{"compound": "CuSiO₃", "space_group": "#51", "system": "under biaxial strain of +1% in the (001) plane, other dimensions fixed", "expt.": "unstrained CuSiO3 (dehydrated dioptase, R-3): band gap 3.52 eV (powder, 300 K, UV-VIS reflectance)", "method": "rVV10", "remark": "not the ground state", "theoretical E_gap [eV]": 0.46}